[DD-RSH-CAM] Rb2ZnGeSe4 (I-42m): calculated direct band gap = 3.740 eV
[HSE06] In3PAs2 (Imm2): calculated direct band gap = 0.687 eV; vs expt.: In3PAs2 (alloy, F-43m): band gap 0.7 eV (0 K, transmission edge and photoluminescence)
[LDA] Be3N2 (P63/mmc), -1.2% biaxial strain in the (0001) plane: calculated direct band gap = 5.548 eV; vs expt.: Be3N2 (Ia-3): band gap 3.8 eV (film, ellipsometry)
[GW (G0W0 from r2SCAN)] Ca3Ga2O6 (I4/mmm), at 6 GPa: calculated direct band gap = 4.772 eV
[HSE06] Ge2SeTe (R3m), +2% biaxial strain in the (0001) plane: calculated direct band gap = 1.399 eV
[r²SCAN] ScGaAl2N4 (P4mm), at 6 GPa: calculated direct band gap = 1.126 eV
[r2SCAN+D3(BJ)] LiAlI4 (I-4): calculated direct band gap = 4.184 eV
[HSE06] SnHfSiGeO7 (P1), -1.2% axial strain in the [001] direction: calculated direct band gap = 4.181 eV